Calculated properties

formula  space group  system  method  calculated band gap Eg [eV]  measured
SrOs2O6  P-31m  -  DFT (r2SCAN)  1.11  -
orthorhombic LiInSe₂  -  -  r2SCAN+rVV10  2.17  band gap = 2.83 eV (298 K)
Th3SnC  Cmcm  -  DFT (r2SCAN)  0.00  -
Y2ZnGa2O7  P63mc  -  DD-r2SCANH with spin-orbit coupling  5.27  -
K5Te3  I4/m  -  hybrid DFT (HSE06)  0.85  -
YBS₃  #155  start: r²SCAN  GW (G₀W₀@r2SCAN)  3.46  -
ScNi₄In  #216  -  r2SCAN+rVV10  0.00  -
YNbO₄  #13  -  hybrid DFT (HSE06)  5.06  YNbO4 (C2/c): optical gap = 4.3 eV (luminescence excitation spectrum)
scheelite-type CaMoO₄  -  -  hybrid DFT (HSE06)  4.86  band gap = 4.76 eV (single crystal, optical absorption edge)
BaCaOsH6  F-43m  -  hybrid DFT (HSE06)  3.53  -
CaCd₂As₂  #164  -  hybrid DFT (HSE06)  0.95  -
Ca₄GeSeS₄  #79  -  hybrid DFT (HSE06)  2.70  -
LiHCO2·H2O  Amm2  -  hybrid DFT (HSE06)  6.50  -
TiPd2  Immm  -  DFT (r2SCAN)  0.00  -
Zn2Se4O9  C2  -  an optimally tuned hybrid with spin-orbit coupling  3.53  -
Mg5HgGa3Al  R3m  -  DFT (r2SCAN)  0.00  -
ZrBe  #63  -  DFT (r2SCAN)  0.00  -
CdBr2  Cmcm  -  HSE06+D3  3.65  CdBr2 (R-3m): band gap = 4.5 eV
Li2NbS3  P-1  -  G0W0 with spin-orbit coupling  0.99  -
CsNaCd₃O₄  #8  -  hybrid DFT (HSE06)  1.98  -
YAuO₂  #166  -  hybrid DFT (HSE06)  3.61  -
NaNbSe₂  #194  -  hybrid DFT (HSE06)  0.99  -
Y₂MoO₆  #142  -  hybrid DFT (HSE06)  3.99  -
Cs₂ZnF₄  #139  -  hybrid DFT (HSE06)  7.07  -
Na₂LiGa₃I₁₂  #14  -  r2SCAN+rVV10  2.84  -
HfTaNb4  P4/mmm  no spin  DFT (r2SCAN)  0.00  -
SnMoO4  I41/a  -  hybrid DFT (HSE06)  2.44  -
CsHBr2  I4/mcm  -  PBE0  6.37  -
Cu2ZnSiS4  Pmn21  -  hybrid DFT (HSE06)  2.67  band gap = 3.25 eV (orthorhombic, wurtzite-derived)
CsCuMgTe₂  #119  -  hybrid DFT (HSE06)  2.78  -
KNa2BP2  Pnnm  -  DD-RSH-CAM  3.39  -
RuAsTe  P21/c  -  DFT (r2SCAN)  1.08  -